| Formula | Symmetry | System | lab value | Method | Computed band gap [eV] |
|---|---|---|---|---|---|
| 6H-SiC | - | started as P63mc (form 2) | band gap = 3.0 eV (6H, UV-Vis-NIR transmission) | GW (G₀W₀@PBE) | 2.9 |
| rhombohedral CoAl | R-3m | +0.75% uniaxial strain along [11-20] | unstrained CoAl (Pm-3m): band gap = 0 eV (metallic, no gap) | DFT-LDA | 0.0 |
| tetragonal CsCo2As2 | I4/mmm | - | - | AM05 | 0.0 |
| GaTe | - | nanosheet | - | PBE+D4 | 1.6 |
| Mg2Pd3O8 | P63mc | - | - | DFT (PBE) | 0.8 |
| cubic Cs4CdPb3Br12 | Im-3m | - | - | r2SCAN meta-GGA | 2.0 |
| tetragonal ordered Sr0.5Ca0.5ZrO3 | P4/mmm | - | - | revPBE | 3.4 |
| B1 PbTe | - | - | band gap = 0.31 eV (rock salt, 300 K) | DFT-LDA | 0.6 |